Simulation summary

When an ultrathin sheet of ordered W0.5Mo0.5Te2 (ε_biax = +2% in plane) is calculated with DFT-LDA, the conduction-band effective mass is 0.38 mₑ.

When α-gallium oxide (R-3c) (-2% [0001] uniaxial strain) is calculated with GLLB-SC, the conduction-band effective mass is 0.28 mₑ. As measured, Ga2O3 (alpha (corundum, rhombohedral), R-3c) has an electron mass of 0.316 m_e (film, along c, infrared ellipsometry).

We ran r²SCAN+D3(BJ) on CuC5N3H4S (P21) (at p = 4 GPa) (remark: doubtful) and found that its conduction-band effective mass is 2.69 mₑ.

When CuAu-ordered Ga0.5Al0.5As (+3% [100] uniaxial strain) is calculated with PBE+D3(BJ), the conduction-band effective mass is 0.15 mₑ.

When β-bismuth monoiodide (ε_biax = +1.2% in the (100) plane) is calculated with DFT-LDA, the conduction-band effective mass is 0.12 mₑ. In experiments on BiI (C2/m), the electron mass is 0.15 m_e (2.6e+18 carriers per cm³, in the basal plane, Shubnikov-de Haas cyclotron mass).

We ran SCAN on ordered In0.5Al0.5Sb (P-4m2) and found that its conduction-band effective mass is 0.05 mₑ.

When ordered GeS0.125Se0.875 (Pm) (biaxially strained by +3% in the (001) plane, cell otherwise fixed) is calculated with rev-vdW-DF2, the conduction-band effective mass is 0.26 mₑ.

We ran GGA-PBEsol on beryllium zinc sulfide (BeZnS2) (P3m1) (remark: doubtful) and found that its conduction-band effective mass is 0.24 mₑ.

We ran r²SCAN on gallium aluminum oxide (GaAlO3) (R3m) and found that its conduction-band effective mass is 0.31 mₑ.

When Sn4S5Se3 (P3m1) is calculated with GLLB-SC, the conduction-band effective mass is 0.35 mₑ.

We ran GGA-PBE on AuNaTe4 (P2/c) and found that its conduction-band effective mass is 0.34 mₑ.

We ran optB88-vdW on MoSeTe (P-6m2) and found that its conduction-band effective mass is 0.74 mₑ.